Calculated properties

- Ag2HfO5Si (I4/mmm, no. 139): r²SCAN volume 13 Å³ per atom
- Mn2S5Sc2 (P-4m2, no. 115): r2SCAN+rVV10 volume 21 Å³ per atom
- Ni2WAl (Fm-3m): r²SCAN volume 13 Å³ per atom
- YSn2TaN4 (C2/c): r2SCAN+rVV10 volume 17 Å³ per atom
- antiperovskite BiCa3N (Pm-3m, no. 221): r2SCAN+rVV10 volume 23 Å³ per atom [lab value: volume = 23.36 Å³/atom (diffraction)]
- YTi4N6 (Cmcm): r²SCAN volume 10 Å³ per atom
- CuP2PdV (P-4m2, no. 115): r2SCAN+rVV10 volume 16 Å³ per atom
- GeSn2Sr5 (P2_1/c, no. 14): r²SCAN volume 38 Å³ per atom
- Li3RbS4Ti (P-43m, no. 215): HSEsol volume 26 Å³ per atom
- CrNb2S6Ta9 (Pma2, no. 28): vdW-DF3-opt2 volume 17 Å³ per atom
- Mn5OsIrGa (Pmm2): r²SCAN volume 14 Å³ per atom
- Cu3LuO4 (Pm-3n, no. 223): r2SCAN+U volume 11 Å³ per atom
- AlCoGa (Cmmm, no. 65): r²SCAN volume 14 Å³ per atom
- Ba2GaO3 (Cmc21): r²SCAN volume 19 Å³ per atom
- YScZrO5 (P-1): r²SCAN volume 13 Å³ per atom
- Bi2SiS5 (P21/c): r2SCAN+rVV10 volume 27 Å³ per atom